Calculated properties

BaPtBi3 (space group No. 31)
functional: vdW-DF3-opt2
calculated band gap: 0.0 eV

BeO (space group No. 176), (0001) face, 4.1 Å film
functional: hybrid DFT (HSE06)
calculated band gap: 7.0 eV
measured: bulk BeO (wurtzite, P63mc): band gap 10.6 eV

MoIr8, slab model of the (100) surface, about 8 Å thick ({110} on the underlying cubic axes), with Pd for the outermost Ir
functional: DFT (PBEsol)
calculated band gap: 0.0 eV

CaCuIn2 (space group No. 63), (010) face, 16.0 Å film
functional: hybrid DFT (HSE06)
calculated band gap: 0.0 eV

LaY3Co2In2 (space group No. 8)
functional: DFT (PBEsol)
calculated band gap: 0.0 eV

Pt2Cu (space group No. 63), (100) face, 3.8 Å film
functional: hybrid DFT (HSE06)
calculated band gap: 0.0 eV

Ga6P5As (space group No. 157)
functional: hybrid DFT (HSE06)
calculated band gap: 2.0 eV

Gd2CCl (space group R-3m)
functional: hybrid DFT (HSE06)
calculated band gap: 0.0 eV